In3Se2 (C2/m)
functional: PET-OMAD-S (machine-learned potential)
volume: 25.7 Å³/atom

Li2BaCaSbAs (C2/m)
functional: MACE-MPA-0 (machine-learned potential)
transverse speed of sound in a polycrystal: 2.483 km/s
elastic Debye temperature: 276.6 K

Sr4PoS3 (Pm-3m)
functional: PBEsol
longitudinal speed of sound in a polycrystal: 4.271 km/s
transverse speed of sound in a polycrystal: 2.513 km/s
elastic Debye temperature: 267.2 K

lithium azide (LiN3) (C2/m)
functional: GW (G0W0 from r2SCAN)
calculated smallest direct gap: 7.703 eV

Pb2Ag2ScCa (P-3m1), constrained to the CaScCu2Pb2 lattice
functional: r2SCAN+rVV10
density of states within about 0.2 eV of the Fermi level: 0.360 states/eV per atom

magnesium indate (MgIn2O4) (Cmcm)
functional: r2SCAN0
calculated band gap: 4.30 eV

CdCu2SiS2Te2 (C2), uniaxial strain ε = -1% along [001]
functional: HSE06
remark: without LO-TO splitting
top optical phonon: 487 cm-1

CsRbLi2S2 (P4mm)
functional: SG4
volume: 24.2 Å³/atom

SiC (P-6m2), at 2 GPa
functional: rev-vdW-DF2
volume: 13.1 Å³/atom
experimental value: SiC (R3m) at ambient pressure: volume 10.33 Å³/atom (diffraction)

Mg4CsPAs2 (P4/mmm)
functional: MACE-MPA-0 (machine-learned potential)
energy of formation: -0.63 eV/atom

Sn2Si2CGe3 (Amm2), external pressure of 2 GPa
functional: r2SCAN
lattice constant a: 3.818 Å
lattice constant b: 7.875 Å
lattice constant c: 11.18 Å
density: 5.174 g/cm³
mean distance to the nearest neighbour: 2.264 Å
shortest distance from Ge to its first shell of neighbours: 2.325 Å

GaAl2P3 (P3m1), -2.4% uniaxial strain along [0001]
functional: DD-r2SCANH
calculated band gap: 2.20 eV

NiPt (R-3m)
functional: PBEsol+SOC
density of states within about 0.2 eV of the Fermi level: 1.515 states/eV per atom
largest spin moment on one atom: 0.753 μB
largest orbital moment on one atom, in size: 0.057 μB
experimental value: Ni0.5Pt0.5 (alloy, Fm-3m): ordered moment 0.28 μB (for Ni, magnetic diffuse neutron scattering)

VRu2 (Immm), -0.8% biaxial strain in the (100) plane
functional: MACE-MPA-0 (machine-learned potential)
lowest optical phonon at the zone centre (negative if imaginary): 67.00 cm⁻¹

Ge7Sn3 (Imm2)
functional: AM05+SOC
remark: doubtful: it includes the strain energy of another functional's geometry
energy of formation: 0.04 eV/atom

VTa2CN2 (Ama2)
functional: HSE06
energy of formation: -0.86 eV/atom